Within DFT-LDA, TiMnCo6 (space group P4/mmm) (+1.5% biaxial strain in the (001) plane, other dimensions held) is found to have a density of states within about 0.2 eV of the Fermi energy of 1.247 states/eV per atom, a max. atomic spin moment ms of 1.448 Bohr magnetons and a spin polarization ratio near the Fermi energy of 23.43 %.
MgInSnBi (space group P4mm, #99) was studied in TM, where its density of states within about 0.2 eV of the Fermi energy equals 0.438 states/eV per atom and its average Fermi velocity equals 9.547 10⁵ m/s.
Within BEEF-vdW, Pd2Ni2GeTa (space group P4mm, #99) is found to have a density of states within about 0.2 eV of the Fermi energy of 0.460 states/eV per atom.
ScCo2 (space group Fd-3m) (on the lattice of UCo2) was studied in DFT-LDA, where its density of states within about 0.2 eV of the Fermi energy equals 1.281 states/eV per atom and its max. atomic spin moment ms equals 0.000 Bohr magnetons.
Ta2Mo4C3 (space group C2/m, #12) (C2/m-type order, 50% pairs of dissimilar atoms) was studied in DFT (r2SCAN), where its density of states within about 0.2 eV of the Fermi energy equals 0.405 states/eV per atom.
WSnS2Se2 (space group R3m, #160) (at a pressure of 1.5 GPa) was studied in rev-vdW-DF2, where its density of states within about 0.2 eV of the Fermi energy equals 0.314 states/eV per atom.
Within DFT (PBEsol), TiVFeCo (space group F-43m, #216) ((001) biaxial strain, ε∥ = +1.6%, ε⊥ = 0) is found to have a density of states within about 0.2 eV of the Fermi energy of 0.971 states/eV per atom, an average Fermi velocity of 2.277 10⁵ m/s, a spin polarization ratio near the Fermi energy of 60.48 %, a max. atomic spin moment ms of 1.066 Bohr magnetons, an energy relative to the unstrained structure of 7.631 meV per atom and a mean in-plane stress σ∥ (positive = tensile) of 7.064 GPa.
Within DFT-LDA, ZrMnGe (space group P-62m) (spins up-up-down) (remark: doubtful: it relaxed to a cell whose proportions differ from the given one's by over 8%) is found to have a density of states within about 0.2 eV of the Fermi energy of 0.597 states/eV per atom and a max. atomic spin moment ms of 0.000 Bohr magnetons.
Within LDA (VWN), In4SbSe3 (space group I4/mmm, #139) is found to have a density of states within about 0.2 eV of the Fermi energy of 0.376 states/eV per atom.
Within DFT (PBEsol), Pd3Cu2 (space group R-3m, #166) is found to have a density of states within about 0.2 eV of the Fermi energy of 1.005 states/eV per atom, a Hill shear modulus of 65.96 GPa, a Young's modulus E in the Hill approximation of 177.4 GPa, an elastic tensor component C11 of 305.6 GPa, an elastic tensor component C12 of 141.7 GPa and an elastic tensor component C13 of 126.0 GPa.
PdNb2S6 (space group C2/m, #12) was studied in r²SCAN+D3(BJ), where its density of states within about 0.2 eV of the Fermi energy equals 0.139 states/eV per atom.
Within DFT (r2SCAN), Ba3Hg4Ge2 (space group C2/m, #12) is found to have a density of states within about 0.2 eV of the Fermi energy of 0.416 states/eV per atom.
ScAuSn5 (space group P4/mmm) was studied in r²SCAN+SOC (remark: doubtful), where its density of states within about 0.2 eV of the Fermi energy equals 0.482 states/eV per atom.
Fe3S4 (space group C2/m, #12) (lattice fixed to that of Fe3Se4) was studied in r²SCAN+rVV10, where its density of states within about 0.2 eV of the Fermi energy equals 0.648 states/eV per atom, its spin polarization ratio near the Fermi energy equals -3.27 % and its max. atomic spin moment ms equals 2.376 Bohr magnetons. In experiments on Fe3S4 (Fd-3m), the ordered moment is 3.25 μB (for Fe, on the octahedral site, the larger of the two, at 10 K, by neutron powder diffraction).
Within DFT (PBEsol), MnTe (space group P4_2/mnm, #136) (lattice fixed to that of ZnTe) is found to have a density of states within about 0.2 eV of the Fermi energy of 0.607 states/eV per atom, a spin polarization ratio near the Fermi energy of -15.37 % and a max. atomic spin moment ms of 3.583 Bohr magnetons. Experiment gives unstrained MnTe (NiAs type, P63/mmc) an ordered moment of 5 μB (for Mn).
Within DFT (PBEsol), MgCuSSe (space group R3m) is found to have a density of states within about 0.2 eV of the Fermi energy of 0.604 states/eV per atom.
Within DFT (PBEsol), Sr3Cu2Sn2 (space group Immm, #71) is found to have a density of states within about 0.2 eV of the Fermi energy of 0.666 states/eV per atom.
Within DFT (r2SCAN), Co5Ni3Pd2 (space group Amm2, #38) is found to have a density of states within about 0.2 eV of the Fermi energy of 0.884 states/eV per atom, a spin polarization ratio near the Fermi energy of -68.30 % and a max. atomic spin moment ms of 2.028 Bohr magnetons.
Within SCAN+rVV10, Ni8Zn (space group I4/mmm, #139) is found to have a density of states within about 0.2 eV of the Fermi energy of 1.054 states/eV per atom, a spin polarization ratio near the Fermi energy of -68.02 % and a max. atomic spin moment ms of 0.638 Bohr magnetons.
Na2CuSnCl6 (space group R3, #146) was studied in WC, where its density of states within about 0.2 eV of the Fermi energy equals 0.213 states/eV per atom.
Y2Zn2Cu (space group C2/m, #12) (lattice fixed to that of La2Zn2Cu) was studied in r²SCAN-L, where its density of states within about 0.2 eV of the Fermi energy equals 0.780 states/eV per atom.
Within HSEsol, Co4PdCu (space group P-6, #174) is found to have a density of states within about 0.2 eV of the Fermi energy of 0.367 states/eV per atom, a spin polarization ratio near the Fermi energy of -37.11 % and a max. atomic spin moment ms of 2.179 Bohr magnetons.
Within DFT (r2SCAN), La2Ni3 (space group Cmce, #64) (-1% strain applied along the [001] axis) is found to have a density of states within about 0.2 eV of the Fermi energy of 0.827 states/eV per atom, an energy relative to the unstrained structure of 0.213 meV per atom and a uniaxial stress (tension positive) of -0.322 GPa.
ordered NaGaS1.5Se0.5 (space group R3m, #160) was studied in rev-vdW-DF2, where its density of states within about 0.2 eV of the Fermi energy equals 0.716 states/eV per atom.
Zr2AgNiCu2In2 (space group P-4m2, #115) was studied in optPBE-vdW, where its density of states within about 0.2 eV of the Fermi energy equals 0.278 states/eV per atom.
Within DFT-LDA, In2BSbAs2 (space group Imm2) (+1% uniaxial strain along [100], other dimensions held) is found to have a density of states within about 0.2 eV of the Fermi energy of 0.121 states/eV per atom.
ZrNbGe (space group P4/nmm, #129) was studied in DFT (r2SCAN), where its density of states within about 0.2 eV of the Fermi energy equals 0.377 states/eV per atom.
ordered MnSn0.5Ge0.5 (space group I4mm, #107) ((001) biaxial strain, ε∥ = +3%, ε⊥ = 0) was studied in DFT (PBEsol), where its density of states within about 0.2 eV of the Fermi energy equals 0.765 states/eV per atom, its average Fermi velocity equals 1.331 10⁵ m/s, its energy relative to the unstrained structure equals 26.86 meV per atom and its mean in-plane stress σ∥ (positive = tensile) equals 8.943 GPa.
InSbSTe2 (space group Imm2, #44) was studied in vdW-DF-C09, where its density of states within about 0.2 eV of the Fermi energy equals 0.482 states/eV per atom.
Within DFT (r2SCAN), TiCuAl2 (space group P4/mmm) (on the lattice of TiPtAl2) is found to have a density of states within about 0.2 eV of the Fermi energy of 0.493 states/eV per atom, an average Fermi velocity of 4.385 10⁵ m/s, a Hill shear modulus of 66.89 GPa, a Young's modulus E in the Hill approximation of 164.9 GPa, an elastic tensor component C11 of 175.3 GPa and an elastic tensor component C12 of 59.83 GPa.
Within WC, Au5Bi (space group P2/m) is found to have a density of states within about 0.2 eV of the Fermi energy of 0.325 states/eV per atom.
Hf2Al2C (space group R-3m) was studied in DFT-LDA, where its density of states within about 0.2 eV of the Fermi energy equals 0.580 states/eV per atom.